Compound  Space group  System  Theory  Remark  Work function [eV]  experiment
La2AuCu  -  (110) film, about 8 Å thick (on the ordered crystal's own axes), with Ag for the outermost Au  r2SCAN meta-GGA  -  3.0  -
Au8Ag3Al2  Cmmm  (010) surface, 14.9 Å film  r²SCAN+SOC  doubtful  4.4  -
RhV  -  (001) surface slab, thickness ≈ 13 Å, indices referred to the ordered cell, Pd substituted for the outermost Rh  DFT (PBEsol)  -  4.9  -
La2PdAl6  -  (10-10) film, about 10 Å thick (on the ordered crystal's own axes), with In for the outermost Al  DFT (PBEsol)  -  3.4  -
VSiSb  P4/nmm  (100) surface, film 5.3 angstroms in thickness  r²SCAN+rVV10  -  4.4  -
Ti2In2N  R-3m  (10-11) surface, 8.1 Å film  HISS  -  3.5  -
Au3Cu  Pm-3m  (311) surface, 4.8 Å film  DFT (PBEsol)  -  5.1  -
Mo₂C  -  (112̄0) surface slab, roughly 10 Å in thickness, outermost Mo sites occupied by W  r2SCAN meta-GGA  -  4.3  -
PtHf₆Se₂  P6̄2m  (101̄0) surface, film 19.2 angstroms in thickness  DFT (PBEsol)  -  3.8  -
SrZn2Al2  -  (100) film, about 8 Å thick (on the ordered crystal's own axes), with Si for the outermost Al  DFT (PBEsol)  -  3.7  -
Al₂InNi₃  -  (110) surface slab, ≈8-Å-thick layer, indices in the ordered crystal's lattice basis  HSE06 hybrid DFT  -  4.7  -
Pt₃Ti  I4/mmm  (100) surface, film 5.8 angstroms in thickness  HSE06 hybrid DFT  -  4.7  Pt3Ti (Pm-3m): work function 5.02 eV (single crystal, (111) face, ultraviolet photoelectron spectroscopy)
WGe₂  Pnma  (001) surface, film 17.1 angstroms in thickness  DFT (PBEsol)  -  4.1  -
In₃AuCo  P3m1  (112̄0) surface, film 4.5 angstroms in thickness  r²SCAN+rVV10  -  4.3  -
PtIn4  P4/nbm  (101) surface, 6.4 Å film  WC  -  4.2  -
HgAsP  R3m  (11-20) surface, 20.3 Å film  HSE06 hybrid DFT  doubtful: the cells may differ in a second way, such as a distortion that only some of them made, so their differences needn't come from the stated change  4.9  -
Al₃RhIr₂Hf₃  P6̄2m  (101̄0) surface, film 18.6 angstroms in thickness  HSE06 hybrid DFT  -  4.2  -
SrZrPt2  -  (110) film, about 10 Å thick (on the ordered crystal's own axes)  r2SCAN meta-GGA  -  3.0  -
AlAu₂  -  (001) surface slab, ~11 Å thick  DFT (PBEsol)  -  4.7  -
Fe₃N₂  Pnma  (001) surface, film 22.0 angstroms in thickness  MGGAC  -  4.6  -
SnInAu₄Sb₂  I4/mmm  (100) surface, film 11.3 angstroms in thickness  MS-B86bl  -  4.4  -
Mg4Pt2GaGe  -  (11-20) film, about 11 Å thick (on the ordered crystal's own axes)  HSE06 hybrid DFT  -  4.3  -
ordered Ta₀.₅Nb₀.₅W  P4/mmm  (110) surface, film 9.1 angstroms in thickness  HSEsol+SOC  -  4.9  -
Au₆Pd₂Cr  C2/m  (010) surface, film 4.0 angstroms in thickness  r2SCAN meta-GGA  not the ground state  5.2  -
Al₂GaAs₂Sb  Imm2  (010) surface, film 6.2 angstroms in thickness  DFT (PBEsol)  -  4.8  -
Al₃AuPt₂Zr₃  P6̄2m  (101̄0) surface, film 5.9 angstroms in thickness  HSE06 hybrid DFT  doubtful  3.5  -
PdTeSe  P21/m  (010) surface, 5.9 Å film  DFT (PBEsol)  -  5.0  -
Ni₃PtCr  C2/m  (100) surface, film 12.7 angstroms in thickness  r²SCAN+rVV10  -  4.6  -
InPd₇Sb₂  I4/mmm  (100) surface, film 6.0 angstroms in thickness  HSE06 hybrid DFT  -  4.4  -
Ga₃PtSr₃Ge₂  P6̄2m  (101̄0) surface, film 18.6 angstroms in thickness  DFT (PBEsol)  -  2.8  -
Al₇Ti₃  C2/m  (110) surface, film 7.5 angstroms in thickness  SCAN+rVV10  -  4.1  -
Al₃IrLa  I4mm  (100) surface, film 8.6 angstroms in thickness  HSE06 hybrid DFT  -  3.8  -